Zr2Co3Si [No. 166] was studied in DFT-r2SCAN, where its total magnetic moment per atom equals 0.00 μB per atom.
CoCrO4 [Cmmm] was studied in r2SCAN+U, where its rigidity modulus equals 113 GPa and its E equals 294 GPa.
RhIrB2 [P-6m2] was studied in DFT-r2SCAN, where its V/N equals 10.6 Å³ per atom.
Lu4N2S3 [No. 12] was studied in DFT-HSE06, where its theoretical direct band gap equals 2.44 eV.
Within DFT-r2SCAN, MnCoSi [No. 129] is found to have a total magnetic moment per atom of 0.00 μB per atom.
In the lab, BiAlO3 (R3c) shows a density of 8.201 g/cm³ (perovskite, from unit-cell volume). Within r2SCAN+D4, rhombohedral perovskite BiAlO3 is found to have a density of 8.57 g/cc and a ΔE vs. competing phases of 38 meV per atom.
Gd5Ni3 [No. 193] was studied in DFT-PBE, where its V/N equals 23.2 Å³ per atom.
U2C3N [No. 12] was studied in DFT-r2SCAN, where its total magnetic moment per atom equals 0.00 μB per atom.
Within r2SCAN+U fit to orders, LiMo2O4 [No. 91] (transition: Néel) is found to have a θCW (fit to energies of magnetic configurations) of -681 K.
Within r2SCAN+U, CrVO4-type VPO4 [Cmcm] is found to have a Li insertion capacity of 175 mAh/g and a V_avg for Li intercalation of 2.41 V.
Cs2CoO3 [Cc] was studied in r2SCAN+U, where its formation energy equals -1.30 eV/atom.
Within DFT-r2SCAN, ordered Cd0.5Zn0.5S [No. 26] is found to have a clamped-ion permittivity ε∞ computed with the r2SCAN functional of 5.43.
Within DFT-HSE06, Li5CuTe3 [No. 44] is found to have a theoretical direct band gap of 2.89 eV.
ZrMnCoRh [No. 216] was studied in DFT-r2SCAN, where its formation energy equals -0.50 eV/atom.
When AgCl (Fm-3m) is measured, the volume is 21.33 Å³/atom (diffraction). Within DFT-r2SCAN, AgCl [Pm-3m] is found to have a V/N of 19.6 Å³ per atom.
Within DFT-r2SCAN, HfMn2 [R-3m] is found to have a maximum local magnetic moment of 2.86 Bohr magnetons, a μ0M of 0.53 T, an absolute spin polarisation at the Fermi level of 34 % and a lowest energy among non-FM spin configurations, referenced to FM of -108 meV per magnetic atom.
Within r2SCAN+rVV10, RbV2HTe2 [No. 123] is found to have an incompressibility of 38 GPa.
K3BS3 [No. 11] was studied in DFT-PBE, where its density equals 1.91 g/cc and its E_coh per atom equals 3.62 eV/atom.
Within DFT-PBE, Te2SO7 [No. 31] is found to have a formation energy of -1.12 eV/atom.
Within DFT-r2SCAN, NaZnH3 [No. 57] is found to have a total magnetic moment per atom of 0.00 μB per atom.
Experimentally, InPO4 (orthorhombic, Cmcm) has a density of 4.9 g/cm³ (298 K). indium(III) phosphate (InPO4) [No. 82] was studied in DFT-PBE, where its density equals 3.20 g/cc and its E_coh per atom equals 4.98 eV/atom.
BaBeSiO4 [No. 198] was studied in DFT-r2SCAN, where its clamped-ion permittivity ε∞ computed with the r2SCAN functional equals 2.83.
Li2CrO3 [No. 70] was studied in DFT-r2SCAN, where its maximum local magnetic moment equals 1.64 Bohr magnetons, its μ0M equals 0.00 T and its lowest energy among non-FM spin configurations, referenced to FM equals -12 meV per magnetic atom.
Within r2SCAN+U, KFe4RuO8 [No. 162] is found to have a density of 4.73 g/cc.